DD-PBE0 predicts that ZnSiN2 [P3m1, trigonal] (ε = +1.5% along [11-20], all other strain components zero) has a calculated minimum direct band gap of 1.977 eV. HSE06+D3 gives SiBr4 [I-42m, tetragonal] a calculated minimum direct band gap of 5.749 eV. GW (G0W0 from r²SCAN) gives C2BiO3 [C2/m, monoclinic] ((100) in-plane biaxial strain of -2.4%) a calculated minimum direct band gap of 4.373 eV. HISS predicts that scheelite SrWO4 [I41/a] (+1.5% uniaxial strain along [110], other dimensions held) has a calculated minimum direct band gap of 6.835 eV. r²SCAN gives the lithium barium selenide Li2BaSe2 [P-3m1, trigonal] a calculated minimum direct band gap of 3.309 eV. RS-DDH predicts that Mg2SeBr2 [P-3m1] has a calculated minimum direct band gap of 4.885 eV. r²SCAN gives Mg2SiGeSe6 [R3, rhombohedral] a calculated minimum direct band gap of 0.842 eV. Experiment gives LiAlSe2 (Pna21) a band gap of 3.6 eV (powder, optical band gap). DD-r²SCANH predicts that the lithium aluminum selenide LiAlSe2 [I4/mcm, tetragonal] has a calculated minimum direct band gap of 4.180 eV. SOGGA gives the yttrium scandium indium nitride YSc2InN4 [P4/mmm, tetragonal] a calculated minimum direct band gap of 0.441 eV. PBE0+SOC gives AlGaB2Sb4 [Pmm2, orthorhombic] a calculated minimum direct band gap of 0.987 eV. SCAN gives GaAl2P2Sb [I-4m2] (at 4 GPa) a calculated minimum direct band gap of 1.326 eV. HSE gives Ga3AlP2As2 [Pmm2] (at 0.5 GPa) a calculated minimum direct band gap of 2.066 eV. PBE0 gives BiAgCs2Cl6 double perovskite [Fm-3m, cubic] ((001) in-plane biaxial strain of -2.4%) a calculated minimum direct band gap of 4.427 eV. HSE predicts that NaAlO2 [I-42d] has a calculated minimum direct band gap of 6.011 eV. GW (G0W0 from r²SCAN) gives Zn2Mg2SeTe3 [R3m] (+1% uniaxial strain along [11-20]) a calculated minimum direct band gap of 2.754 eV. HSE06+D3(BJ) predicts that InAsS3 [C2/m, monoclinic] has a calculated minimum direct band gap of 2.006 eV. HSE predicts that the sodium tantalum selenide NaTaSe2 [P-6m2, hexagonal] has a calculated minimum direct band gap of 1.673 eV. MN15 predicts that GaAlPSb [P-4m2] (at 1.5 GPa) has a calculated minimum direct band gap of 2.240 eV. r²SCANh predicts that the rubidium cadmium bismuth fluoride RbCdBiF6 [P312, trigonal] has a calculated minimum direct band gap of 5.983 eV. Measurements on ZnIn2Te4 (phase not stated) find a smallest direct gap of 1.87 eV (300 K, unpolarized reflection). r²SCAN+D4 gives the zinc indium telluride ZnIn2Te4 [R3m, rhombohedral] a calculated minimum direct band gap of 0.481 eV. r²SCAN+SOC gives the cadmium hafnium oxide CdHfO3 [R-3, rhombohedral] ((10-10) biaxial strain, ε∥ = +2.4%, ε⊥ = 0) a calculated minimum direct band gap of 3.324 eV. r²SCAN0 gives the cesium beryllium phosphide CsBeP [P-6m2, hexagonal] a calculated minimum direct band gap of 2.800 eV. revPBE0+SOC gives the sodium scandium bismuth oxide NaSc2BiO6 [R3, rhombohedral] (pressurized to 16 GPa) a calculated minimum direct band gap of 4.691 eV. HSE predicts that the lithium thallium arsenide Li2TlAs [Fm-3m, cubic] (in the unit cell of Li2TlSb) (remark: doubtful: the gap is so narrow that the bands may be crossed or inverted) has a calculated minimum direct band gap of 0.088 eV.